DFT results

With PBEsol, we obtain for monoclinic CuAl₇ (space group C2/m) (3 GPa) a unit cell dimension a of 9.595 Å, a b-axis lattice constant of 5.559 Å, a length of lattice vector c of 4.762 Å, a crystal density of 3.498 g/cm^3 and a mean NN distance of 2.725 Å.
With PET-MAD-S 1.6 (machine-learned potential), we obtain for orthorhombic HfZr₂TiN₄ (space group Imm2) a minimum optical phonon frequency ω_min at the Γ point (imaginary modes negative) of 154.8 1/cm.
Calculations on tetragonal TaNbS₅ (space group I4mm) with PBEsol yield an atomic volume of 34 Å^3/atom.
With EAM (force field), we obtain for orthorhombic PdAg₇ (space group Pmm2) (remark: without LO-TO splitting) a maximum zone-center phonon frequency (no LO-TO splitting) of 174 1/cm.
Calculations on orthorhombic ZrMoSiGe (space group Pmmm) with TPSS yield a density of states N(E) averaged over approximately E_F ± 0.2 eV of 0.554 states/eV per atom and a mean Fermi speed of 5.502 10⁵ m/s.
Calculations on tetragonal Hf₂SnSiO₈ (space group I4̄m2) (ε_biax = +2% in the (001) plane) with MACE-MPA-0 (machine-learned potential) yield an energy relative to the unstrained structure of 9.485 meV per atom and an average in-plane normal stress (+ tensile, − compressive) of 5.945 GPa.
With PBEsol, we obtain for rhombohedral ordered Sn₀.₅Ge₀.₅S (space group R3̄m) an atomic volume of 21 Å^3/atom.
Experiment gives PdSn4 (Ccce) a volume of 23.55 Å³/atom (diffraction). Calculations on orthorhombic PdSn₄ (space group Ccce) with PBEsol yield an atomic volume of 24 Å^3/atom.
Calculations on rhombohedral VTaC₂ (space group R3̄m) (ε_biax = +2% in the (101̄0) plane) with PBE yield a density of states N(E) averaged over approximately E_F ± 0.2 eV of 0.440 states/eV per atom, a mean Fermi speed of 4.550 10⁵ m/s, an energy relative to the unstrained structure of 14.95 meV per atom and an average in-plane normal stress (+ tensile, − compressive) of 12.00 GPa.
Calculations on trigonal ordered Sc₀.₅Al₀.₅N (space group P3m1) (with the lattice vectors of AlGaN₂) with r²SCAN (remark: without LO-TO splitting) yield a maximum zone-center phonon frequency (no LO-TO splitting) of 800 1/cm.
Calculations on SnSi2CGe2 (space group P3m1) (at 5 GPa) with r²SCAN yield a unit cell dimension a of 3.720 Å, a length of lattice vector c of 18.60 Å, a crystal density of 4.949 g/cm^3, a mean NN distance of 2.184 Å, a minimum distance from C to its nearest neighbors of 1.882 Å and a largest C–ligand distance in the first coordination shell of 1.885 Å.
Measurements on TlGaTe2 (I4/mcm) find a band gap of 0.84 eV (thermal gap from electrical transport). With HSE06, we obtain for tetragonal TlGaTe₂ (space group P4/mmm) a calculated E_gap of 0.0 eV.
Calculations on monoclinic Na₂Cu₂TeO₆ (space group C2/m) with r²SCAN+rVV10 yield a largest atomic spin magnetic moment of 0.650 Bohr magnetons.
With HSE06, we obtain for Cd2TeS (space group P-4m2) a calculated minimum direct band gap of 1.290 eV.
Calculations on orthorhombic Ni₂OSBr₂ (space group Pmm2) with revTPSS yield a total magnetic moment per atom of 0.1 Bohr magnetons per atom.
With PBEsol, we obtain for orthorhombic ScGa₂N₃ (space group Imm2) a conduction-band effective mass of 0.30 m_0.